Computed values

Au$_{2}$InGaO$_{4}$ (gold indium gallium oxide) in C2/m, #12 by r2SCAN → volume 13 Å³/atom
intermetallic AuIn$_{4}$ in C2/m, #12 by PET-OMat-S (machine-learned potential) → volume 26 Å³/atom
SnGeO$_{4}$ in Pmn2$_{1}$, #31 by PET-OMAD-S (machine-learned potential) → volume 11 Å³/atom
rock-salt PbSe in Fm-3m by PBE → volume 30 Å³/atom; vs experiment: volume 28.71 Å³/atom (diffraction)